NbZn2Mg [P4/mmm]
functional: r2SCAN
volume per atom: 16.0 Å3/atom

PdSe2 [P21/c]
functional: vdW-DF3-opt2
remark: without LO-TO splitting
top zone-centre optical mode: 242 cm-1
experiment: PdSe2 (orthorhombic puckered pentagonal layered, Pbca): highest zone-centre phonon = 271.5 cm⁻¹ (300 K, Raman)

BaAu2Sb2 [#11]
functional: optB86b-vdW
remark: doubtful: it includes the strain energy of another functional's geometry
E_f: -0.62 eV atom⁻¹

CdGa2GeAs4 [I-42m], on the lattice of CdGa2SnAs4
functional: HSE06
theoretical direct gap Eg,dir: 0.367 eV

RhAsSe [#198]
functional: r2SCAN+D3(BJ)-ATM
E_f: -0.69 eV atom⁻¹

BaBeGeO4 [#8]
functional: CAM-B3LYP
theoretical band gap Eg: 8.89 eV

Ga3BP4 [P-4m2]
functional: GFN1-xTB (tight binding)
single-crystal elastic constant C44: 52.55 GPa
Poisson's ratio (Voigt–Reuss–Hill average): 0.276
Vickers hardness HV from an empirical formula: 6.707 GPa
isotropic aggregate VP: 6.308 km s⁻¹
transverse sound velocity vt of the polycrystalline aggregate: 3.509 km s⁻¹
θD from elastic constants: 430.1 K

ZnIn2Se4 [#111], biaxially strained by -2% in the (001) plane
functional: evGW0@PBEsol
theoretical direct gap Eg,dir: 1.860 eV
experiment: unstrained ZnIn2Se4 (alloy, I-42m): smallest direct gap = 1.82 eV

CsTlSe [#129]
functional: PBEsol
remark: doubtful
mean high-frequency relative permittivity: 6.731
orientationally averaged refractive index in the long-wavelength limit: 2.595

La3LuS6 [#156]
functional: r2SCAN+SOC
volume per atom: 25.7 Å3/atom

Hf3V3C2N4 [#156], keeping the Ti3V3C2N4 lattice
functional: LDA
density of states within about 0.4 eV of the Fermi energy: 0.410 states/eV per atom

Si3Ge7 [#160]
functional: r2SCAN
minimum optical phonon frequency ω_min at the Γ point (imaginary modes negative): 52.27 cm-1